Computed values

AsSBr [P2₁/m], isolated sheet, 1 layer
functional: PET-OMAD-S+D3(BJ) (machine-learned potential)
ΔEf: -0.38 eV per atom

Ba₂IrZn₆ [P3̄m1]
functional: r2SCAN meta-GGA
ΔEf: -0.18 eV per atom

SrPtGa3 [Cmcm], (100) surface, 6.3 Å film
functional: HSE06 hybrid DFT
work function Φ: 3.97 eV

Mo₂PtAl₉ [R3], zinc-for-aluminum substitution (site 3 of 5), 1 in 36
functional: GGA-PBEsol
substitution energy: 0.49 eV

In₄GaAs₃Sb₂ [R3m], (112̄0) facet, 6.6 Å film
functional: HSE12+SOC
calculated E_gap: 0.98 eV

Pb2GeBr6 [P-31m]
functional: HSE03
calculated Eg^dir: 2.779 eV
directional harmonic mean hole mass ⟨1/mh*⟩⁻¹: 0.952 m0

AgAlTe2 [I-42d], Zr substituting for Al, 1 in 10
functional: MVS
remark: doubtful
calculated largest Eg near the Fermi energy: 1.248 eV
observed: undoped AgAlTe2 (I-42d): band gap = 2.3 eV

Au₂SiTe₄, (101) surface slab, about 10 Å thick (on the ordered crystal's own axes), with S for the outermost Te
functional: GGA-PBEsol
avg. NN distance rNN: 2.410 Å
separation of the outermost nuclei along the surface normal: 8.230 Å
distance from a substituent to the closest unsubstituted atom of the slab: 2.086 Å

Cd₂OTe [I4̄2d], (110) facet, 6.1 Å film
functional: r2SCAN meta-GGA
E_vac − E_VBM: 5.42 eV

Cu₃AuAg₂In₄Sn₂ [Fmm2]
functional: r2SCAN meta-GGA
mean bond length at the Cu site for 8-fold coordination: 2.699 Å

Cs2CaCl2I2 [I4/mmm], (100) surface, 10.8 Å film
functional: r2SCAN meta-GGA
CBM depth below vacuum: 1.09 eV

MgLa2IrO6 [P21/c], (010) surface, 11.2 Å film
functional: HSE06 hybrid DFT
calculated E_gap: 1.45 eV

Hf₃ZrTa₂W₂Si₄ [Pm]
functional: BLYP
calculated E_gap: 0.00 eV

Ca₃LaY₃Te₈ [R3̄m]
functional: HSE12
density of states N(E) averaged over approximately EF ± 0.4 eV: 0.280 states/eV per atom

Zr₂N₂Se [P6₃/mmc]
functional: PET-OMat-S (machine-learned potential)
atomic volume: 15.4 A^3/atom

Y₄Ru₃Rh [P4/mmm], neutral ruthenium vacancy defect (site 1 of 3), 32-atom cell, from the pure elements
functional: SevenNet-l3i5 (machine-learned potential)
formation enthalpy: 0.45 eV

HfTaMn₂ [P4/mmm], (110) facet, 8.7 Å film
functional: DFT-LDA
remark: doubtful: it includes the strain energy of another functional's geometry
γ_surf: 3.13 J m⁻²

Ga4NP3 [R3m], Si substituting for P (site 2 of 3), 1 in 12
functional: DFT-LDA
remark: doubtful: the moment doesn't fit the electron count, so bands are partly filled on this k-mesh
net spin magnetisation per cell: 0.684 Bohr magnetons
maximum site-projected spin moment: 0.099 Bohr magnetons

CaTlSbCl₆ [P312], (112̄0) facet, 7.0 Å film
functional: GGA-PBEsol
γ_surf: 0.18 J m⁻²

LaAuAs, (112̄0) surface slab, about 9 Å thick (on the ordered crystal's own axes)
functional: HSE06 hybrid DFT
work function Φ: 4.15 eV

europium hydride chloride [P4/nmm], lanthanum-for-europium substitution, 1 in 8
functional: M06-SX
remark: doubtful
net spin magnetisation per cell: 49.5 Bohr magnetons
maximum site-projected spin moment: 6.810 Bohr magnetons

BaCa₂Mg, (110) surface slab, about 12 Å thick (on the ordered crystal's own axes), with Sr for the outermost Ca
functional: GGA-PBEsol
work function Φ: 2.67 eV

TaMo4Si3 [C2/c], neutral Ta vacancy, 32-atom cell, from the pure elements
functional: r2SCAN meta-GGA
formation enthalpy: 1.47 eV

Mg₇In₂ [P3̄1m], (112̄0) facet, 11.0 Å film
functional: r2SCAN meta-GGA
remark: doubtful
density of states N(E) averaged over approximately EF ± 0.2 eV: 0.415 states/eV per atom

Ga₇PAs₄Sb₂ [C2], neutral arsenic-on-antimony antisite (site 2 of 2), 28-atom cell, from the pure elements
functional: PET-OMat-S (machine-learned potential)
formation enthalpy: -0.50 eV

tetradymite-type Sb₂SeTe₂ [R3̄m], gold-for-antimony substitution, 1 in 14
functional: r2SCAN meta-GGA
remark: doubtful: it includes the strain energy of another functional's geometry
substitution energy: 1.07 eV

In₂AlNP₂ [Imm2], (010) facet, 7.9 Å film
functional: DFT-LDA
remark: doubtful: the gap is so narrow that the bands may be crossed or inverted
calculated E_gap: 0.14 eV

Cd₂GeAs₄ [Pnma], antimony-for-germanium substitution, 1 in 4
functional: GGA-PBEsol
remark: doubtful
substitution energy: 0.72 eV

CaZnSn [Pnma]
functional: r2SCAN meta-GGA
density of states N(E) averaged over approximately EF ± 0.4 eV: 0.217 states/eV per atom

beta-magnesium molybdate, antimony-for-molybdenum substitution (site 2 of 2), 1 in 4
functional: r2SCAN meta-GGA
substitution energy: 6.12 eV

TaNbCN [P3m1], (112̄0) facet, 8.9 Å film
functional: r2SCAN meta-GGA
γ_surf: 2.84 J m⁻²

Mo₄CoGaSe₈ [F4̄3m]
functional: r2SCAN meta-GGA
remark: doubtful: the cell's symmetry or starting geometry may have kept it from a lower structure
calculated E_gap: 0.00 eV